Ba2AuN (R3m) | rMGGAC | calculated minimum vertical band gap 0.993 eV
Y2ScAu3O6 (yttrium scandium gold oxide) (C2/m, #12) | WC | calculated minimum vertical band gap 2.334 eV
MgTa2O6 (magnesium tantalum oxide) (C2/m, #12) | HSE12s+SOC (remark: doubtful: the cells may differ in a second way, such as a distortion that only some of them made, so their differences needn't come from the stated change) | calculated minimum vertical band gap 6.482 eV [lab value: MgTa2O6 (P42/mnm): band gap 4.28 eV (absorption edge in optical transmission)]
InAlSb2 (R3m), +1.5% biaxial strain in the (0001) plane | B3PW91 | calculated minimum vertical band gap 1.246 eV
FrK2F3 (francium potassium fluoride) (P-3m1, #164), uniaxial [0001] strain of +2.4% | DD-RSH-CAM (remark: doubtful: the differences between the cells may be largely numerical noise or rounding) | calculated minimum vertical band gap 11.00 eV
K2PtSe2 (potassium platinum selenide) (Cmc21, #36) | hybrid DFT (HSE06) | calculated minimum vertical band gap 2.547 eV
Pb3CdS3Se (R3m, #160) | DFT (r2SCAN) | calculated minimum vertical band gap 0.958 eV
AgScSeTe (R-3m, #166), 1 GPa | hybrid DFT (HSE06) | calculated minimum vertical band gap 2.121 eV
SnHgAgCuS4 (I-4, #82), +2.25% biaxial (001) strain at constant perpendicular cell length | hybrid DFT (HSE06) | calculated minimum vertical band gap 0.784 eV | energy relative to the unstrained structure 8.786 meV/atom | average in-plane stress (σxx + σyy)/2 (tensile > 0) 2.757 GPa
TiRhAs (titanium rhodium arsenide) (F-43m, #216) | DFT-PBEsol | calculated minimum vertical band gap 1.746 eV
Cs2GeCl5I (I4mm) | r2SCAN+D3(BJ) | calculated minimum vertical band gap 1.387 eV
AgCd2AlTe4 (silver cadmium aluminum telluride) (I-42m, #121), 4.5 GPa | hybrid DFT (HSE06) | calculated minimum vertical band gap 2.087 eV
RbCuSe (rubidium copper selenide) (P63/mmc, #194) | hybrid DFT (HSE06) | calculated minimum vertical band gap 1.282 eV
MgNb2O6 (magnesium niobium oxide) (C2/m, #12), cell parameters taken from MgV2O6 | hybrid DFT (HSE06) | calculated minimum vertical band gap 5.763 eV [lab value: unstrained MgNb2O6 (Pbcn): optical gap 4.2 eV (single crystal, 15 K, optical absorption edge)]
ZnC4H4O4 (C2, #5) | rMGGAC | calculated minimum vertical band gap 5.996 eV
half-Heusler IrTiAs (F-43m, #216), 2 GPa | DD-r2SCANH | calculated minimum vertical band gap 1.619 eV